Computed values

In3GaAs2Sb2 [Amm2, #38], (010)-plane biaxial strain: -1%
functional: r²SCAN
mean atomic volume: 29.9 Å³ per atom

LaSbO4 [I41/a, #88]
functional: PBEsol
mean atomic volume: 14.1 Å³ per atom

Ti4CuRh [P4/mmm, #123]
functional: r²SCAN
mean atomic volume: 15.3 Å³ per atom

HfAl2F8 [C2/m, #12], (010)-plane biaxial strain: +2%
functional: PBEsol
mean atomic volume: 14.1 Å³ per atom

K2CdZnF6 [Fm-3m, #225]
functional: PET-MAD-S 1.6 (machine-learned potential)
mean atomic volume: 14.9 Å³ per atom

La2LuNiAl3Ge2 [Amm2]
functional: MACE-MPA-0 (machine-learned potential)
mean atomic volume: 21.0 Å³ per atom

ScHfSb [P4/nmm, #129]
functional: PET-OMAD-S (machine-learned potential)
mean atomic volume: 22.2 Å³ per atom

Al [Pm-3n, #223]
functional: WC
mean atomic volume: 16.8 Å³ per atom
experimental value: Al (Fm-3m): volume = 16.41 Å³/atom (diffraction)

ordered NiGe0.5Si0.5 [P21/m, #11]
functional: r²SCAN
mean atomic volume: 12.6 Å³ per atom

ScAu4Sn [F-43m, #216]
functional: SevenNet-0 (machine-learned potential)
mean atomic volume: 20.4 Å³ per atom

Mg6Pd8BiAs [P2/m, #10]
functional: r²SCAN
mean atomic volume: 16.3 Å³ per atom

CuHg2GaS4 [Ama2]
functional: r²SCAN
mean atomic volume: 22.0 Å³ per atom